crystal & space group & observed & functional & volume [Å³ per atom] \\
\hline
NaLaTc$_{2}$O$_{6}$ & No. 155 & - & DFT-HSE06 & 11.8 \\
Ca4Ni3C5 & C2/m & - & DFT-PBE & 15.8 \\
GdCu$_{2}$O$_{4}$Cl & No. 123 & - & DFT-r2SCAN & 14.7 \\
Cs$_{2}$HfTe$_{2}$Se & No. 20 & - & DFT-r2SCAN & 42.8 \\
SiH$_{3}$I & No. 36 & SiH3I (P21/c): volume = 19.59 Å³/atom (diffraction) & r2SCAN+D4 & 20.3 \\
Ba$_{3}$La$_{2}$Ge$_{3}$ & No. 193 & - & DFT-r2SCAN & 35.3 \\
FeGa$_{3}$S$_{6}$ & No. 1 & - & DFT-r2SCAN & 22.0 \\
NaCl-type NdN & - & volume = 17.08 Å³/atom (diffraction) & DFT-PBE & 17.2 \\
Ag2HfCl4F2 & Fmmm & - & DFT-r2SCAN & 25.8 \\
Cs$_{3}$PaO$_{4}$ & No. 38 & - & DFT-r2SCAN & 24.2 \\
TiPdBe$_{2}$ & No. 194 & - & DFT-r2SCAN & 12.0 \\
Zn$_{4}$TlAs$_{3}$ & No. 123 & - & r2SCAN+rVV10 & 21.0 \\